2H-CuGaO2 by DFT-PBEsol -> lattice parameter a 2.967 Å, cell length c 11.42 Å, density 6.306 g/cc, mean nearest-neighbor separation 1.879 Å; vs measured: CuGaO2 (R-3m): density 6.034 g/cm³ (X-ray)
Ti2InC MAX phase by DFT-PBEsol -> lattice parameter a 3.108 Å, cell length c 14.03 Å, density 6.300 g/cc, mean nearest-neighbor separation 2.330 Å; vs measured: a = 3.13, c = 14.06 Å (MAX phase), density 6.2 g/cm³ (theoretical density from lattice parameters)
Rb2PtS2 (Immm) by DFT-PBEsol -> lattice parameter a 3.639 Å, lattice constant b 7.189 Å, cell length c 9.797 Å, density 5.574 g/cc, mean nearest-neighbor separation 2.756 Å; vs measured: a = 3.64, b = 7.33, c = 9.87 Å (diffraction, on the paper's own axes)
2H-AlN, ε_[1-100] = -3%, uniaxial by DFT-PBEsol -> lattice parameter a 3.052 Å, cell length c 5.010 Å, density 3.301 g/cc, mean nearest-neighbor separation 1.874 Å, minimum distance from Al to its nearest neighbors 1.874 Å, distance from Al to its farthest first-shell neighbor 1.900 Å; vs measured: unstrained AlN (P63mc): a = 3.111, c = 4.978 Å, density 3.255 g/cm³ (ceramic, 98-99.8% purity)
YGa2 (P6/mmm) by DFT-PBEsol -> lattice parameter a 4.160 Å, cell length c 4.046 Å, density 6.253 g/cc, mean nearest-neighbor separation 2.648 Å, minimum distance from Ga to its nearest neighbors 2.402 Å, distance from Ga to its farthest first-shell neighbor 2.402 Å; vs measured: a = 4.2, c = 4.1 Å
A15 V3Ge by DFT-PBEsol -> lattice parameter a 4.705 Å, density 7.188 g/cc, mean nearest-neighbor separation 2.422 Å; vs measured: a = 4.769 Å (beta-W type (A15), X-ray diffraction)
graphite (C) (P63/mmc), -1% (0001) biaxial strain by rev-vdW-DF2 -> lattice parameter a 2.440 Å, cell length c 6.567 Å, density 2.355 g/cc, mean nearest-neighbor separation 1.409 Å, minimum distance from C to its nearest neighbors 1.409 Å, distance from C to its farthest first-shell neighbor 1.409 Å; vs measured: unstrained C (2H graphite, P63/mmc): a = 2.46, c = 6.708 Å; unstrained C (graphite, P63/mmc): density 2.2 g/cm³ (293 K, average)
TiAl (P-3m1) by DFT-PBEsol -> lattice parameter a 2.924 Å, cell length c 8.877 Å, density 3.781 g/cc, mean nearest-neighbor separation 2.773 Å; vs measured: TiAl (P4/mmm): density 3.9 g/cm³
LiBC (P63/mmc) by DFT-PBEsol -> lattice parameter a 2.739 Å, cell length c 6.943 Å, density 2.191 g/cc, mean nearest-neighbor separation 1.837 Å, minimum distance from B to its nearest neighbors 1.581 Å, distance from B to its farthest first-shell neighbor 1.581 Å; vs measured: a = 2.75, c = 7.05 Å (hexagonal layered, powder, laboratory X-ray diffraction)
Ti2CSn MAX phase, ε_[0001] = +2%, uniaxial by DFT-PBEsol -> lattice parameter a 3.127 Å, cell length c 13.90 Å, density 6.388 g/cc, mean nearest-neighbor separation 2.335 Å, minimum distance from Ti to its nearest neighbors 2.124 Å, distance from Ti to its farthest first-shell neighbor 2.124 Å; vs measured: unstrained Ti2CSn (211 MAX phase, P63/mmc): density 6.36 g/cm³ (theoretical density from lattice parameters); unstrained Ti2CSn (P63/mmc): a = 3.16, c = 13.68 Å
θ-Al2Cu by DFT-PBEsol -> lattice parameter a 5.996 Å, cell length c 4.833 Å, density 4.492 g/cc, mean nearest-neighbor separation 2.511 Å, minimum distance from Cu to its nearest neighbors 2.416 Å, distance from Cu to its farthest first-shell neighbor 2.558 Å; vs measured: a = 6.07, c = 4.89 Å (khatyrkite, X-ray diffraction), density 4.35 g/cm³
NiCu2Al (F-43m) by DFT-PBEsol -> lattice parameter a 5.701 Å, density 7.629 g/cc, mean nearest-neighbor separation 2.468 Å